## kesterite Cu2ZnGeS4 [I-4]
HSE06 results
calculated lowest direct bandgap: 2.002 eV
experimental value: band gap 2.07 eV (300 K, optical transmission)